formula	symmetry	case	theory	computed electronic band gap [eV]	lab value
tetragonal Co2NiSi6	I4/mmm	(110) plane strained biaxially by -0.8%	GGA-PBEsol	0.00	-
SbVSe4	-	atomically thin sheet, -0.8% in-plane uniaxial strain perpendicular to the shortest lattice vector	GGA-PBE	0.00	-
tetragonal PbCuS2	P4/mmm	-	PW91	0.00	-
TlGeI3	R3m	+1.6% uniaxial strain along [0001], other dimensions held	HSE06@PBE	1.41	-
orthorhombic LaNbO4	Cmmm	-	HSE06@PBE	3.93	LaNbO4 (C2/c): optical gap = 4.35 eV (from a fit that allows for excitons, at an unstated temperature, by diffuse reflectance, on a powder)
orthorhombic ZnCdSeTe	Pmm2	under uniaxial strain of -2% in the [010] direction	HSEsol	1.43	-
orthorhombic RuAsP	Pmn2_1	-	GW (G₀W₀@PBE)	0.83	RuAsP (phase not stated): band gap = 0.8 eV
wurtzite AlAs	P63mc	-	GGA-PBE	1.69	AlAs (F-43m): band gap = 2.16 eV (approximate)
monoclinic CdHg4ZnSe6	Cm	same cell size and shape as CdHg4ZnS6	HSE03	1.03	-
orthorhombic Cu3AsS4	Pmn2_1	(001) plane strained biaxially by -0.75%	GGA-PBEsol	0.00	unstrained Cu3AsS4 (Pmn21): band gap = 1.24 eV
trigonal ordered Na0.5Li0.5S	P3m1	-	HSE06@PBE	2.24	-
rhombohedral Ta3V3GaGe	R3	-	r2SCAN meta-GGA	0.00	-